r2SCAN run on ZrTi₂VC₄ in C2/m, No. 12 finished: cell length a = 10.28 Å, b = 3.109 Å, cell length c = 5.384 Å, ρ_calc = 5.604 g/cc, ⟨dNN⟩ = 2.149 Å, β angle of the conventional unit cell = 100.0 degrees
PBEsol run on delafossite CuInO₂, uniaxial strain ε = -1.5% along [11̄00] finished: cell length a = 3.277 Å, cell length c = 17.37 Å, ρ_calc = 6.426 g/cc, ⟨dNN⟩ = 1.912 Å, average strain perpendicular to the loading direction = 0.398 %; vs expt.: unstrained CuInO2 (3-layer polytype, R-3m): a = 3.29, c = 17.39 Å (powder)
r2SCAN run on Sc₅PSe₄ in I4/m, No. 87, P = 2 GPa finished: cell length a = 8.567 Å, cell length c = 5.391 Å, ρ_calc = 4.798 g/cc, ⟨dNN⟩ = 2.609 Å, shortest P–neighbor distance in the first coordination shell = 2.515 Å, maximum first-shell bond length around phosphorus = 2.696 Å
r2SCAN run on SrCa₃Pt₂Pd in R3m, No. 160, R3m atomic arrangement with 50% mixed pairs finished: cell length a = 4.953 Å, cell length c = 24.70 Å, ρ_calc = 6.689 g/cc, ⟨dNN⟩ = 2.989 Å
r2SCAN run on VMoIr10 in Imm2 finished: cell length a = 8.235 Å, b = 8.729 Å, cell length c = 4.756 Å, ρ_calc = 20.10 g/cc, ⟨dNN⟩ = 2.684 Å
r2SCAN run on Tl₂MnSnTe₄ in I4̄2m, No. 121, under biaxial strain of +2% in the (001) plane finished: cell length a = 8.818 Å, cell length c = 7.057 Å, ρ_calc = 6.614 g/cc, ⟨dNN⟩ = 2.969 Å, shortest Mn–neighbor distance in the first coordination shell = 2.782 Å, maximum first-shell bond length around manganese = 2.782 Å; vs expt.: unstrained Tl2MnSnTe4 (I-42m): a = 8.45 Å
HSE06+D3 run on GaBiS in C2/m, -0.5% biaxial strain in the (100) plane finished: cell length a = 12.28 Å, b = 3.863 Å, cell length c = 7.487 Å, ρ_calc = 6.222 g/cc, ⟨dNN⟩ = 2.471 Å, shortest Bi–neighbor distance in the first coordination shell = 2.686 Å
r2SCAN run on WS₃ in Pm3̄m, No. 221, uniaxial strain ε = +0.5% along [111] (remark: doubtful: the k-mesh, or the interpolation on it, may be too coarse) finished: cell length a = 4.668 Å, ρ_calc = 4.571 g/cc, ⟨dNN⟩ = 2.334 Å, shortest S–neighbor distance in the first coordination shell = 2.334 Å, maximum first-shell bond length around sulfur = 2.334 Å, average strain perpendicular to the loading direction = -0.184 %
r2SCAN+D3(BJ) run on C₁₈H₁₀Cl₂O₂Se₂ in P1̄, No. 2, P = 1 GPa finished: cell length a = 3.753 Å, b = 8.660 Å, cell length c = 11.15 Å, ρ_calc = 2.240 g/cc, ⟨dNN⟩ = 1.274 Å, shortest Cl–neighbor distance in the first coordination shell = 1.736 Å
r2SCAN run on ZrVMo2N4 in P2/m, P2/m order with 67% unlike pairs finished: cell length a = 4.973 Å, b = 2.902 Å, cell length c = 5.643 Å, ρ_calc = 7.955 g/cc, ⟨dNN⟩ = 2.134 Å
HSE06 run on Al₅Sb₃Se₃ in Pmm2, No. 25 finished: cell length a = 4.160 Å, b = 12.46 Å, cell length c = 6.035 Å, ρ_calc = 3.914 g/cc, ⟨dNN⟩ = 2.470 Å, shortest Se–neighbor distance in the first coordination shell = 2.319 Å
r2SCAN run on TiNbCo5Al in Pmm2 finished: cell length a = 3.414 Å, b = 3.717 Å, cell length c = 7.531 Å, ρ_calc = 8.035 g/cc, ⟨dNN⟩ = 2.480 Å